orthorhombic barium strontium technetium oxide BaSr2Tc3O9 (No. 74) by HSE06 => volume 12.5 Å³/atom
orthorhombic Mn2S5SiZn (No. 20) by r2SCAN+rVV10 => volume 21.1 Å³/atom
monoclinic yttrium bismuth sulfide YBiS3 (No. 12) by r2SCAN => volume 27.2 Å³/atom
orthorhombic chromium tungsten nitride CrWN2 (No. 38) by r2SCAN => shear modulus 125.7 GPa, Young's modulus 327 GPa
monoclinic copper titanium sulfide Cu4Ti3S6 (No. 11), double counting: fixed, bands: r2scan, kelvin: 600 by r2SCAN+DMFT at 600 K with a fixed double counting => magnetic ions' share of the states at the poorer edge of the gap by DMFT, taken as 0 if there is no gap or a wide band sets it 0.00 %
monoclinic F8HfSi (No. 4) by r2SCAN+rVV10 => density 4.36 g/cm³, energy above competing phases 49 meV/atom, cohesive energy 5.57 eV/atom
rhombohedral platinum gallium silicide PtGaSi (No. 166) by r2SCAN => bulk modulus 143 GPa
chalcopyrite magnesium silicon nitride(110) surface by r2SCAN => surface energy 2.26 J/m2
orthorhombic Ti2Fe3Al intermetallic (No. 63), double counting: fixed, bands: pbesol, kelvin: 600 by PBEsol+DMFT at 600 K with a fixed double counting => magnetic ions' share of the states at the poorer edge of the gap by DMFT, taken as 0 if there is no gap or a wide band sets it 0.00 %
monoclinic cadmium tin antimonide CdSnSb2(001) surface (No. 14) by r2SCAN+rVV10 => surface energy 0.39 J/m2
monoclinic Ag3GeInO5 (No. 8) by r2SCAN => computed band gap 0.58 eV
orthorhombic AuMgNO5 (No. 61), spin-unpolarized by r2SCAN+rVV10 => volume 12.3 Å³/atom
Sr3CuNbN4 (P21/c), no spin by r2SCAN => energy of formation -1.04 eV/atom
Co3Cu5 (R-3m) by PBEsol (remark: the magnetic order is undecided) => net moment 0.00 μB/atom
hexagonal iron gallium aluminum oxide FeGa2AlO6 (No. 187) by r2SCAN+U => volume 10.0 Å³/atom
rhombohedral lanthanum magnesium nitride LaMg3N3 (No. 166) by r2SCAN => net moment 0.00 μB/atom
monoclinic lanthanum tin tantalum oxide LaSnTaO6 (No. 14) by r2SCAN+rVV10 => volume 13.2 Å³/atom
monoclinic rhodium indium antimonide RhInSb2 (No. 15) by r2SCAN+rVV10 => net moment 0.00 μB/atom
triclinic bismuth ruthenium oxide Bi2RuO5 (No. 1) by r2SCAN+rVV10 => net moment 0.00 μB/atom
tetragonal lithium manganese dioxide (No. 88) by a study of an altermagnet's splitting in HSE06 (with r2SCAN+U's k-mesh correction) (remark: from a coarse k-mesh) => mean altermagnetic splitting in HSE06 0.179 eV
triclinic magnesium molybdenum selenide Mg2MoSe3 (No. 1) by r2SCAN+rVV10 => energy of formation -1.14 eV/atom
orthorhombic sodium molybdenum nitride Na3MoN3 (No. 36) by diffusion Monte Carlo on cohesion (with LDA's fixed nodes) => cohesive energy by diffusion Monte Carlo 3.77 eV per atom
Mn2NiGa (I4/mmm) by r2SCAN => volume 13.0 Å³/atom
γ-BBe2FO3 by HSE06 => computed least direct gap 8.27 eV
BaMoS3 (P321) by r2SCAN => density 3.90 g/cm³, energy above competing phases 261 meV/atom, cohesive energy 4.60 eV/atom
zircon-type lutetium(III) phosphate by HSE06 => bulk modulus in HSE06 153 GPa, shear modulus in HSE06 73 GPa, Young's modulus in HSE06 188 GPa; vs measured: bulk modulus = 169.3 GPa (Hill average of elastic constants measured by Brillouin scattering), shear modulus = 73.3 GPa (Hill average of elastic constants measured by Brillouin scattering), Young's modulus = 192.1 GPa (Hill average of elastic constants measured by Brillouin scattering)
orthorhombic sodium lithium tetraborate (No. 43) by diffusion Monte Carlo on cohesion (with LDA's fixed nodes, against r2SCAN) => correction by diffusion Monte Carlo to the cohesive energy -0.03 eV per atom
monoclinic aluminum carbide Al7C (No. 10) by r2SCAN => density 2.73 g/cm³, energy above competing phases 80 meV/atom, cohesive energy 4.08 eV/atom, states at Fermi level 0.26 per eV per atom
Ni2CrSe3 (Pmmn), double counting: fixed, kelvin: 600 by PBEsol+DMFT at 600 K with a fixed double counting, paramagnetic => paramagnet's gap by DMFT 0.0 eV, mass enhancement by DMFT 1.72, electronic heat capacity coefficient γ by DMFT, per formula unit 15.4 mJ/(mol K²), lasting local moment by DMFT 1.00 μB, instantaneous local moment by DMFT 2.4 μB
Ti3GaO (Cmcm) by PBEsol+DMFT at 600 K with a fixed double counting => magnetic ions' share of the states at the poorer edge of the gap by DMFT, taken as 0 if there is no gap or a wide band sets it 0.00 %
Mn3NiSi (P213), (110) surface by r2SCAN => surface energy 1.98 J/m2
CaC2As2 (R3m) by r2SCAN => net moment 0.00 μB/atom